DFT results

Task: estimate the DSH result for MgSe2Sn (space group Pmmn) (remark: doubtful).
Answer: onset energy of strong light absorption (abs. coeff. 10/μm) 1.651 eV and optical constant k at λ = 589 nm 0.730

Task: estimate the r2SCAN result for orthorhombic barium indium oxide ((001) biaxial strain, ε = -1%).
Answer: computed energy gap 1.45 eV
Experiment gives Ba2In2O5 (Ima2) an optical gap of 2.94 eV (at an unstated temperature, by diffuse reflectance spectroscopy, on a polycrystal).

Task: estimate the PBEsol result for Cu3In2Pd2 (space group C2/m) (with the lattice vectors of Pd2Au3In2).
Answer: elastic Debye temperature θD 162.9 K

Task: estimate the TPSS result for ZrSi2 (space group Cmcm).
Answer: average volume per atom 16.5 Å³ per atom
In experiments on it, the volume is 16.79 Å³/atom (diffraction).

Q: What does TASK give for Nb2S5Se3Ta2 (space group P3m1) (P = 3 GPa)?
A: The electronic density of states near the Fermi level (within about 0.4 eV) is 0.457 states/eV per atom.

Q: What does v2-sregTM give for Na2LiNiH6 (space group Fm-3m)?
A: The electronic density of states near the Fermi level (within about 0.2 eV) is 0.256 states/eV per atom.

Q: What does r2SCAN+rVV10 give for Al2Co2Y (space group I4/mmm) (remark: doubtful: it includes the strain energy of another functional's geometry)?
A: The E_form is -0.34 eV atom⁻¹.

Task: estimate the vdW-DF-cx result for MnP-type IrSi (space group Pnma).
Answer: computed energy gap 0.00 eV

Q: What does vdW-DF3-opt2 give for BGaP2 (space group R3m)?
A: The bulk modulus is 108 GPa.

Task: estimate the MACE-MPA-0 (machine-learned potential) result for Au7In2Ni2 (space group Immm) (remark: without LO-TO splitting).
Answer: highest Γ-point phonon frequency 146 cm⁻¹

Task: estimate the PBEsol result for MgPt2Zr3 (space group P4/mmm).
Answer: bulk modulus 127 GPa

Q: What does HISS give for WC-type molybdenum monocarbide?
A: The electronic density of states near the Fermi level (within about 0.2 eV) is 0.142 states/eV per atom.